HfAu2 (space group I4/mmm) by vdW-DF → volume 19 Å³ per atom
Pd₂PSb₂I (space group P2₁, #4) by PBEsol → volume 22 Å³ per atom
GaAl2AsSb2 (space group P3m1), -2% biaxial strain in the (11-20) plane by PET-MAD-S 1.6 (machine-learned potential) → volume 26 Å³ per atom
SiO₂ (silica) (space group C2/c, #15) by MACE-MPA-0 (machine-learned potential) → volume 16 Å³ per atom [measured: volume 17.22 Å³/atom (diffraction)]
Zn₅La (space group P6/mmm, #191) by AM05 → volume 17 Å³ per atom [measured: volume 18.36 Å³/atom (296 K, diffraction)]
LuYSe₂F₂ (space group R-3m, #166), under biaxial strain of -1.6% in the (0001) plane by PBE → volume 20 Å³ per atom
Pt₂ThGe₂ (space group P4/nmm, #129), under biaxial strain of -1% in the (001) plane by PBEsol → volume 19 Å³ per atom
Al₃P₂As (space group P-3m1, #164), under biaxial strain of +3% in the (0001) plane by PBEsol → volume 17 Å³ per atom